[DFT-r2SCAN] double perovskite LiBa₂ReO₆ (space group Fm-3m): elastic shear modulus = 49 GPa, Young's modulus (Y) = 125 GPa
[r²SCAN+rVV10] AlSn₂Bi (space group Pmm2): magnetization M = 0.00 μB per atom
[DFT-r2SCAN] BaB₅O₄ (space group Pmn2₁): E_f = -2.04 eV/atom
[DFT-r2SCAN] SnSi₆ (space group P-3m1): E_f = 0.07 eV/atom
[DFT-r2SCAN] UIr₂ (space group P6₃/mmc): elastic shear modulus = 53 GPa, Young's modulus (Y) = 147 GPa
[r²SCAN+rVV10] RuIr₂O₇ (space group C222₁): E_f = -0.93 eV/atom
[DFT-r2SCAN] Ba₄Be₄Si₁₉ (space group R3c): elastic shear modulus = 59 GPa, Young's modulus (Y) = 141 GPa
[diffusion Monte Carlo on cohesion (with LDA's fixed nodes)] Be₆C₂O₃ (space group R-3c): DMC cohesive energy = 4.90 eV/atom
[DFT-r2SCAN] V₆Fe₃B (space group Cmcm): magnetization M = 0.00 μB per atom
[DFT-r2SCAN] LiAsSe2 (space group Cc): E_f = -0.64 eV/atom
[r²SCAN+rVV10] barium fluorosilicate (space group R-3m): average volume per atom = 12.8 Å3/atom; vs lab value: volume 13.08 Å³/atom (diffraction)
[r²SCAN+rVV10] Re₂RuZn₂P₃ (space group I4mm): average volume per atom = 13.9 Å3/atom